Calculations on orthorhombic TlAl7Cr8Sb8O48 [Cmm2, No. 35] with r²SCAN+U yield a density of 5.78 g cm⁻³ and an energy above the lowest-energy combination of other phases of 46 meV per atom. Calculations on trigonal ZnBe3Te4 [P3m1, No. 156] with r²SCAN+rVV10 yield a G of 36 GPa and an E-modulus of 89 GPa. Calculations on tetragonal Ba4Cu2OSe2F4 [P-4m2, No. 115] with HSE06 yield a calculated Eg^dir of 2.09 eV. Calculations on tetragonal YGa8Al7As16 [I-42m, No. 121] with HSE06 yield a calculated energy band gap of 1.74 eV. Calculations on monoclinic SrBeI4 [P21/c, No. 14] with r²SCAN+rVV10 yield a K0 of 17 GPa. With r²SCAN+rVV10, we obtain for EuZnIn12Se7S7 [P1] (remark: the magnetic order is undecided) a net spin moment of 0.25 μ_B/atom. With r²SCAN+rVV10, we obtain for orthorhombic ordered Ba0.5Sr0.5TaO2N [Cmc21, No. 36] a net spin moment of 0.00 μ_B/atom. With r²SCAN, we obtain for HfAu2 [I4/mmm] (remark: the magnetic order is undecided) a net spin moment of 0.06 μ_B/atom. With r²SCAN, we obtain for the (10-10) surface of Y6Pt7Cu [R-3] a surface formation energy of 1.25 J m⁻². Calculations on a neutral vacancy on the O sublattice in monoclinic BaMn3O6 [C2/m, No. 12] with r²SCAN yield a vacancy-induced change in total magnetic moment of 2.89 Bohr magnetons. With r²SCAN+rVV10, we obtain for zinc-blende InAs [F-43m, No. 216] an average volume per atom of 28.1 Å3/atom. Experiment gives InAs (F-43m) a volume of 27.79 Å³/atom (diffraction). With r²SCAN, we obtain for monoclinic KPb5AlO12 [C2/m, No. 12] a net spin moment of 0.00 μ_B/atom. With r²SCAN, we obtain for orthorhombic CsSrRu3IrAs4 [Pmm2, No. 25] a net spin moment of 0.00 μ_B/atom. With r²SCAN, we obtain for cubic Laves phase GdAl2 (elements: metals) a lowest antisite pair formation energy of 3.75 eV. Calculations on orthorhombic NaSr4AuS4 [Cmcm, No. 63] with r²SCAN yield an E_f of -2.02 eV per atom. With r²SCAN, we obtain for cubic SrLaAlGeO6 [F-43m, No. 216] an electron effective mass for density of states calculations of 0.38 m₀, a valence-band DOS effective mass of 4.99 m₀, a smallest splitting between the lowest and next conduction bands near the conduction band minimum of 0.60 eV, a smallest principal value of the conduction-band effective mass tensor of 0.38 m₀, a maximum directional electron effective mass of 0.38 m₀ and an absolute CBM offset between spin channels of 0.00 eV.